Compound & Symmetry & Functional & Remark & Result & experiment \\
\hline
Cu$_2$AlBS$_4$ & I-4, #82 & HSE & - & computed least direct gap 2.98 eV & - \\
Cu$_2$SiSeS$_2$ & Imm2, #44 & HSE & - & computed least direct gap 1.34 eV & - \\
CaO$_3$ & Aea2, #41 & HSE & - & computed least direct gap 4.79 eV; density 2.99 g/cm³; energy above competing phases 107 meV/atom & - \\
Be$_4$Te$_3$Se & I-42m, #121 & HSE & - & computed least direct gap 2.74 eV; computed band gap with spin-orbit coupling 2.45 eV & - \\
Ba$_3$Al$_3$N$_5$ & P-1, #2 & HSE & - & computed least direct gap 2.94 eV & - \\
ScNbN$_2$ & P6$_3$/mmc, #194 & HSE & - & computed least direct gap 0.42 eV & - \\
marcasite-type RuP$_2$ & - & HSEsol & - & computed least direct gap 1.81 eV; computed band gap with spin-orbit coupling 1.02 eV; density 6.43 g/cm³; energy above competing phases -91 meV/atom & optical gap = 1.0 eV (298 K, approximate, sintered sample, diffuse reflectance), density = 6.256 g/cm³ (loellingite, 298 K) \\
Ba$_2$Sc$_2$O$_5$ & Pbam, #55 & HSE & - & computed least direct gap 4.32 eV & - \\
Tl$_2$Sr(CO$_3$)$_2$ & R-3m, #166 & HSE & - & computed least direct gap 4.92 eV & - \\
InGeO$_3$ & P-31m, #162 & HSE & - & computed least direct gap 3.03 eV; computed band gap with spin-orbit coupling 2.74 eV & - \\
InGeTe3 & P-31m & HSE & - & computed least direct gap 1.30 eV & - \\
BCl3 & P63/m & rev-vdW-DF2 & - & computed least direct gap 4.78 eV & - \\
MnC6O2N6H8 & C2/m, #12 & HSE & - & computed least direct gap 5.15 eV & - \\
scheelite SrWO$_4$ & - & HSE & - & computed least direct gap 6.07 eV; computed band gap with spin-orbit coupling 6.03 eV & - \\
Nd$_2$Ti$_3$O$_8$I$_2$ & Pbcn, #60 & HSE & 4f levels left out & computed least direct gap 2.97 eV & - \\
Ni$_5$O$_6$ & C2/m, #12 & HSE & - & computed least direct gap 2.20 eV; density 6.15 g/cm³; energy above competing phases 76 meV/atom & - \\
RbMgI$_3$ & P6$_3$/mmc, #194 & HSE & - & computed least direct gap 3.94 eV & - \\
CuGa2AsS2 & I-4m2 & HSE & - & computed least direct gap 1.17 eV & - \\
ZnIn2Te4 & I-4 & HSE & - & computed least direct gap 1.73 eV; computed band gap with spin-orbit coupling 1.42 eV & smallest direct gap = 1.87 eV (reflectivity), band gap = 1.4 eV (indirect, photoconductivity) \\
SrZrN2 & R-3m & HSE & - & computed least direct gap 1.73 eV & - \\
Ag3AsS4 & Pmn21 & HSE & - & computed least direct gap 1.75 eV & - \\
Li$_2$Sn(OH)$_6$ & P-31m, #162 & HSE & - & computed least direct gap 5.74 eV & - \\
(NH4)2Cu(C2O4)2 & P21/c & HSE & - & computed least direct gap 4.55 eV & - \\
HfVF$_6$ & Fm-3m, #225 & r2SCAN+U & - & computed least direct gap 3.22 eV & - \\
Ag$_2$PbP$_2$O$_7$ & P-1, #2 & HSE & - & computed least direct gap 4.16 eV & - \\
ZnSn(BO$_3$)$_2$ & R-3, #148 & HSE & - & computed least direct gap 5.54 eV & - \\
Na$_2$BeF$_4$ & P2$_1$/c, #14 & HSE & - & computed least direct gap 9.21 eV & - \\
beta-ZnP$_2$ & P2$_1$/c, #14 & HSE & - & computed least direct gap 1.44 eV & band gap = 1.6 eV (a direct gap, at an unstated temperature, from exciton absorption spectra) \\
NaHgPO$_4$ & Cmcm, #63 & HSE & - & computed least direct gap 3.64 eV & - \\
Na$_6$TeO$_6$ & P2$_1$/c, #14 & HSE & - & computed least direct gap 3.87 eV & - \\
Cs2Na4Co2O5 & P42/mnm & HSE & - & computed least direct gap 3.54 eV & - \\
C14H12N4S2F2 & P-1 & HSE06+D3 & - & computed least direct gap 3.90 eV; density 1.57 g/cm³; energy above competing phases 288 meV/atom & - \\